{"compound": "CdZnSnO4", "space_group": "Pmc2_1, #26", "system": "at 8 GPa", "method": "HSE06 hybrid DFT", "theoretical smallest direct gap [eV]": 2.433}
{"compound": "GeSi2O6", "space_group": "C2, #5", "system": "+0.8% biaxial strain in the (100) plane", "method": "HSE06@PBE", "theoretical smallest direct gap [eV]": 6.862}
{"compound": "BiSbTe3", "space_group": "C2/m, #12", "method": "r2SCAN+D3(BJ)", "theoretical smallest direct gap [eV]": 0.443}
{"compound": "ordered In0.75Ga0.25N", "space_group": "P6_3mc, #186", "method": "WC", "theoretical smallest direct gap [eV]": 0.175}
{"compound": "In5Al2PAs6", "space_group": "Imm2, #44", "system": "-1.5% biaxial strain in the (001) plane", "method": "HSEsol", "theoretical smallest direct gap [eV]": 1.039}
{"compound": "β-Sn3N4", "space_group": "P63/m", "method": "PBE0@PBE", "theoretical smallest direct gap [eV]": 1.974, "experiment": "Sn3N4 (γ, spinel, Fd-3m): band gap = 1.6 eV (direct, approximate)"}
{"compound": "cadmium diiodide (CdI2)", "system": "2D sheet, +1.6% biaxial strain in its plane", "method": "MS2", "theoretical smallest direct gap [eV]": 3.058}
{"compound": "rocksalt sodium bromide", "method": "HSE06@PBE", "theoretical smallest direct gap [eV]": 5.147, "experiment": "band gap = 7.5 eV (NaCl structure)"}
{"compound": "Al2NP", "space_group": "R3m", "system": "+0.5% uniaxial strain along [1-100]", "method": "HSE06 hybrid DFT", "theoretical smallest direct gap [eV]": 0.286}
{"compound": "Cs3LuI3Br3", "space_group": "R3m, #160", "system": "at 1 GPa", "method": "DFT (PBE)", "theoretical smallest direct gap [eV]": 3.867}
{"compound": "aluminium nitride (AlN)", "space_group": "F-43m, #216", "method": "LDA (VWN)", "theoretical smallest direct gap [eV]": 4.170, "experiment": "AlN (F-43m): smallest direct gap = 5.93 eV (film, spectroscopic ellipsometry)"}
{"compound": "lonsdaleite (C)", "space_group": "P63/mmc", "method": "HSEsol", "theoretical smallest direct gap [eV]": 6.283, "experiment": "C (diamond, Fd-3m): smallest direct gap = 7.4 eV (300 K)"}
{"compound": "NaLiIn2Se4", "space_group": "C2221", "method": "HSE06@PBE", "theoretical smallest direct gap [eV]": 2.326}
{"compound": "Sc2GaAlO6", "space_group": "P-6m2, #187", "system": "-1.6% uniaxial strain along [0001]", "method": "HSE06 hybrid DFT", "theoretical smallest direct gap [eV]": 5.283}
{"compound": "ordered In0.5Al0.5P", "space_group": "P3m1, #156", "system": "on the lattice of GaAlP2", "method": "PBE0@PBE", "theoretical smallest direct gap [eV]": 3.431, "experiment": "In0.5Al0.5P (zincblende random alloy, F-43m): smallest direct gap = 2.6 eV (film, low-temperature optical absorption)"}
{"compound": "ordered Hf0.25Ti0.75O2", "space_group": "Cm, #8", "system": "+1.2% shear strain between [001] and [010]", "method": "HSE06 hybrid DFT", "remark": "doubtful: the k-points may have missed a band edge, or a crossing of bands", "theoretical smallest direct gap [eV]": 4.656}
{"compound": "La3ScO6", "space_group": "P3m1", "method": "DFT (PBEsol)", "theoretical smallest direct gap [eV]": 3.454}
{"compound": "ordered In0.4Ga0.6N", "space_group": "R3m, #160", "method": "DFT (PBEsol)", "theoretical smallest direct gap [eV]": 0.175, "experiment": "In0.4Ga0.6N (alloy, P63mc): band gap = 2.05 eV (film, optical transmission)"}
{"compound": "Al2InGaO6", "space_group": "P-3m1, #164", "system": "+1.6% biaxial strain in the (0001) plane", "method": "HSE06@PBE", "theoretical smallest direct gap [eV]": 4.001}
{"compound": "InGaAlP3", "space_group": "P3m1, #156", "system": "on the lattice of InGaAlAs3", "method": "r2SCAN meta-GGA", "theoretical smallest direct gap [eV]": 1.045}
{"compound": "rubidium auride (RbAu)", "space_group": "Pm-3m, #221", "method": "PBEsol0", "theoretical smallest direct gap [eV]": 2.646}
{"compound": "ordered Sn0.5Si0.5O2", "space_group": "F-43m, #216", "method": "GW (G0W0 from PBE)", "theoretical smallest direct gap [eV]": 6.157}
{"compound": "barium fluorohydride (BaHF)", "space_group": "F-43m, #216", "method": "HSE06 hybrid DFT", "theoretical smallest direct gap [eV]": 5.030}
{"compound": "Ba3HfTi2O9", "space_group": "Pmm2, #25", "system": "-0.8% biaxial strain in the (001) plane", "method": "WC", "theoretical smallest direct gap [eV]": 2.534}
{"compound": "rocksalt scandium(III) nitride", "space_group": "Fm-3m, #225", "method": "HSE06 hybrid DFT", "theoretical smallest direct gap [eV]": 2.029, "experiment": "smallest direct gap = 2.1 eV (rock-salt)"}
{"compound": "SnSi2Ge3", "space_group": "C222, #21", "system": "-2% biaxial strain in the (001) plane", "method": "HSE06@PBE", "theoretical smallest direct gap [eV]": 0.697}
{"compound": "Zr2PtNiSn2", "space_group": "R3m", "system": "-3% uniaxial strain along [1-100]", "method": "GW (G0W0 from PBE)", "theoretical smallest direct gap [eV]": 1.219}
{"compound": "ordered Sn0.25Si0.75C", "space_group": "P3m1, #156", "system": "+2.25% biaxial strain in the (0001) plane", "method": "HSE06@PBE", "theoretical smallest direct gap [eV]": 3.632}
{"compound": "sulvanite-type Cu3TaS4", "space_group": "P-43m", "method": "LDA+U", "theoretical smallest direct gap [eV]": 2.630}
{"compound": "HfZrGeTiO8", "space_group": "I-4, #82", "system": "on the lattice of HfZrGeSiO8", "method": "r2SCAN meta-GGA", "theoretical smallest direct gap [eV]": 4.039}
{"compound": "HfZrGe2O8", "space_group": "I-4, #82", "system": "-4.5% biaxial strain in the (001) plane", "method": "GW (G0W0 from PBE)", "theoretical smallest direct gap [eV]": 6.577}
{"compound": "GaAl2P3", "space_group": "P3m1", "system": "-1.6% biaxial strain in the (0001) plane", "method": "GW (G0W0 from PBE)", "theoretical smallest direct gap [eV]": 3.276}